DFT results

Within HSE06, orthorhombic NbMo2Pt2Al4 (space group No. 21) (pressurized to 4 GPa) is found to have an electronic DOS in a window of about ±0.2 eV centered on the Fermi energy of 0.501 states/eV per atom.

rhombohedral MgZn4Se2Te3 (space group No. 160) was studied in PBEsol, where its average electron effective mass equals 0.10 m0.

Within DD-PBE0, orthorhombic SO2 (space group No. 41) is found to have a calculated Eg^dir of 7.822 eV.

Within OFR2, orthorhombic C3H3BrO2 (space group No. 36) (pressurized to 3 GPa) (remark: doubtful) is found to have an average electron effective mass of 3.00 m0.

Within HSE06, tetragonal CaRu2BGe2 (space group No. 123) is found to have an electronic DOS in a window of about ±0.2 eV centered on the Fermi energy of 0.263 states/eV per atom.

Within PBEsol, monoclinic YSeS (space group No. 8) is found to have a calculated Eg^dir of 1.678 eV.

orthorhombic Cu2ZnSnS4 (space group No. 42) was studied in r2SCAN, where its energy relative to the I-4 ordering equals 2.765 meV/atom.

Within r2SCAN, FeCoC (space group P2/m) (spins up-up-down-down) is found to have a magnetization M of 0.0 μB per atom.

orthorhombic La4MnPdN4 (space group No. 65) was studied in r2SCAN (remark: doubtful: two programs disagree under PBEsol), where its largest atomic spin magnetic moment equals 3.600 μ_B.

Within HSE06, InBi (space group P4/mmm) (at 2 GPa) is found to have an electronic DOS in a window of about ±0.2 eV centered on the Fermi energy of 0.484 states/eV per atom.

As measured, CuGaS2 (I-42d) has a band gap of 2.4 eV (chalcopyrite) and a hole mass of 0.69 m_e (single crystal, Hall-effect analysis). chalcopyrite CuGaS2 (space group I-42d) was studied in HSE06, where its calculated Eg^dir equals 2.201 eV and its directional harmonic mean hole mass ⟨1/mh*⟩⁻¹ equals 0.505 m0.

Within MN12-SX, monoclinic AgCd2AlSe4 (space group No. 8) is found to have a calculated energy gap of 1.2 eV.

Within MACE-MPA-0 (machine-learned potential), tetragonal LiSr2CuO4 (space group No. 123) is found to have a GH of 53.15 GPa, an isotropic Young's modulus in the Voigt–Reuss–Hill (VRH) scheme of 134.8 GPa, an elastic tensor component C11 of 219.8 GPa, an elastic tensor component C12 of 40.50 GPa, an elastic tensor component C13 of 39.58 GPa and an elastic tensor component C33 of 195.7 GPa.

Within PBEsol, NiPbH6 (space group R-3m) (remark: doubtful) is found to have a directional harmonic mean hole mass ⟨1/mh*⟩⁻¹ of 0.306 m0.

trigonal TiVS2 (space group No. 162) was studied in SCAN, where its electronic DOS in a window of about ±0.4 eV centered on the Fermi energy equals 0.726 states/eV per atom.

Within PBEsol, hexagonal Pd5Cu (space group No. 189) is found to have an electronic DOS in a window of about ±0.2 eV centered on the Fermi energy of 1.856 states/eV per atom, a GH of 48.34 GPa, an isotropic Young's modulus in the Voigt–Reuss–Hill (VRH) scheme of 134.0 GPa, an elastic tensor component C11 of 269.5 GPa, an elastic tensor component C12 of 182.5 GPa and an elastic tensor component C13 of 139.6 GPa.

Within PBEsol, monoclinic Li8WSe3O16 (space group No. 3) is found to have a V/N of 10 Å^3/atom.

rhombohedral DyAgCu3Au (space group No. 160) was studied in GAM (remark: doubtful: it includes the strain energy of another functional's geometry), where its formation enthalpy equals -0.1 eV per atom.

Y2Zn2In (space group P4/mbm) was studied in PBEsol (remark: doubtful), where its electronic DOS in a window of about ±0.2 eV centered on the Fermi energy equals 0.892 states/eV per atom.

Within HSEsol, monoclinic CrRu2Rh6 (space group No. 12) is found to have an electronic DOS in a window of about ±0.2 eV centered on the Fermi energy of 0.732 states/eV per atom.

Within PBEsol, tetragonal YTi2Al4 (space group No. 139) is found to have a formation enthalpy of -0.4 eV per atom.

Within PET-MAD-S 1.6 (machine-learned potential), tetragonal Ba5AuZn4 (space group No. 123) (+1.5% [100] uniaxial strain) is found to have a V/N of 33 Å^3/atom.

In experiments on NiSb2O6 (P42/mnm), the ordered moment is 1.6 μB (for Ni, 1.5 K, neutron powder diffraction). Within PBEsol+SOC, rosiaite-type NiSb2O6 (space group P-31m) is found to have a largest atomic spin magnetic moment of 1.604 μ_B and a maximum absolute local orbital moment of 0.160 μ_B.

Within PET-OMat-S (machine-learned potential), cubic LiCu4In (space group No. 216) is found to have a polycrystalline longitudinal sound velocity of 4.160 km s⁻¹, a transverse sound velocity vt of the polycrystalline aggregate of 2.031 km s⁻¹ and a Debye temperature ΘD from the average sound velocity of 280.0 K.

Within HSE06, trigonal Li14MnCuO9 (space group No. 143) (under biaxial strain of +1% in the (0001) plane) is found to have a largest atomic spin magnetic moment of 3.935 μ_B.

Within HSE06, hexagonal Sr3Pt (space group No. 182) is found to have a formation enthalpy of -0.6 eV per atom.

cubic MnCoAl4O8 (space group No. 216) was studied in PBEsol (remark: not the ground state), where its B0 equals 200 GPa.

Y5CoLi4 (space group P4/mmm) was studied in r2SCAN, where its electronic DOS in a window of about ±0.2 eV centered on the Fermi energy equals 0.922 states/eV per atom, its DOS spin polarization near EF equals -1.08 % and its largest atomic spin magnetic moment equals 1.573 μ_B.

Within PET-MAD-S 1.6 (machine-learned potential), tetragonal SrPtZnAs2 (space group No. 119) is found to have a GH of 12.42 GPa, an isotropic Young's modulus in the Voigt–Reuss–Hill (VRH) scheme of 34.78 GPa, an elastic tensor component C11 of 116.2 GPa, an elastic tensor component C12 of 35.20 GPa, an elastic tensor component C13 of 52.68 GPa and an elastic tensor component C33 of 53.62 GPa.

monoclinic NbMoCu2Al4 (space group No. 5) was studied in LDA (remark: doubtful: it includes the strain energy of another functional's geometry), where its energy relative to the P-4m2 ordering equals -4.660 meV/atom.

Within PBE0, trigonal BaMgAg2V2O8 (space group No. 147) (+1.6% axial strain along [0001] at fixed cross-section) is found to have a calculated energy gap of 5.0 eV.

Within r2SCAN, tetragonal Mg4MnSe4Te (space group No. 82) is found to have a V/N of 27 Å^3/atom.